At the Boltzmann equation in r2SCAN level, BiLa3O6 (space group C2/m, #12) (temperature: 300) shows a mean lattice thermal conductivity at 300 K by the Boltzmann equation in r2SCAN of 2.00 W/(m K), a lattice thermal conductivity in r2SCAN at 300 K in the worst direction of 1.88 W/(m K), a ratio of the lattice thermal conductivity in r2SCAN at 300 K in the best direction to that in the worst of 1.13, a mean width of the phonons, as a share of their frequency, in r2SCAN at 300 K of 4.7 % and a share of the lattice thermal conductivity that is tunnelling between modes at 300 K by the Boltzmann equation in r2SCAN of 26.68 %.
According to HSE06+D3, Er3Ga5O12 (space group Ia-3d) has an electronic permittivity of 3.65, a lowest optical vibration at Γ of 87 cm⁻¹ and a highest vibration at Γ, with the longitudinal shift of 783 cm⁻¹.
According to DFT (r2SCAN), a Ta8B11(1 2 0) slab (space group Imm2, #44) has a work function of 4.32 eV.
When TaCoSn (F-43m) is measured, the thermal conductivity is 5.7 W/(m K) (300 K, less the electrons' part). At the Boltzmann equation in r2SCAN level, half-Heusler TaCoSn (space group F-43m) (temperature: 300) shows a mean lattice thermal conductivity at 300 K by the Boltzmann equation in r2SCAN of 23.20 W/(m K), a lattice thermal conductivity in its worst direction at 300 K by the Boltzmann equation in r2SCAN of 23.20 W/(m K), a ratio of the best direction's lattice thermal conductivity to the worst's at 300 K by the Boltzmann equation in r2SCAN of 1.00, a mean width of the phonons, as a share of their frequency, at 300 K by the Boltzmann equation in r2SCAN of 0.50 % and a share of the lattice thermal conductivity that is tunnelling between modes at 300 K by the Boltzmann equation in r2SCAN of 0.00 %.
In experiments on MgSiP2 (I-42d), the band gap is 2.03 eV (chalcopyrite, 298 K, pseudodirect, E perpendicular to c, photoconductivity). According to evGW0, chalcopyrite MgSiP2 (space group I-42d) has a theoretical band gap of 2.40 eV.
According to r2SCAN+rVV10, Y3SbTe2 (space group Immm, #71) has a shear modulus of 34 GPa and a Young's modulus of 87 GPa.
At the r2SCAN's bands fitted to HSE06's (with spin-orbit coupling) level, TaCuRb2Te4 (space group Fddd, #70) (temperature: 600, bands: hse06, carriers: electrons, doping: 19) shows a band gap of the bands used, in HSE06 with spin-orbit coupling of 1.96 eV.
According to Meep, on r2SCAN+rVV10 with the gap of HSE06, Na25Bi3O18 (space group P-3) has a wire-grid extinction ratio at 248 nm of 8.0 dB and a wire-grid transmittance at 248 nm of 65 %.
At the r2SCAN+rVV10 level, Ba3SbBO3 (space group P63/mmc, #194) shows a lattice thermal conductivity along a at 300 K by the Boltzmann equation in r2SCAN of 2.17 W/(m K), a lattice thermal conductivity along b at 300 K by the Boltzmann equation in r2SCAN of 2.17 W/(m K), a lattice thermal conductivity along c at 300 K by the Boltzmann equation in r2SCAN of 1.89 W/(m K), a free path beyond which half of the heat is carried at 300 K by the Boltzmann equation in r2SCAN of 25.4 nm, a mean lattice thermal conductivity with one isotope of each element at 300 K by the Boltzmann equation in r2SCAN of 2.13 W/(m K) and a share of the heat-carrying phonons' scattering that is by four-phonon collisions at 300 K by the Boltzmann equation in r2SCAN of 9.4 %.
At the r2SCAN+U level, BiNiO(AsO4) (space group P-1) shows a formation energy of -1.47 eV per atom.
At the r2SCAN+rVV10 level, In2Mg2Te5 (space group C2, #5) shows a density of 4.84 g/cm³, an energy above competing phases of 21 meV/atom and a cohesive energy of 3.06 eV/atom.
According to PBEsol+U+V (U and V by linear response), V3SnO9 (space group P-1, #2) (element: V) has a largest moment of an atom by PBEsol+U+V of 0.69 μB.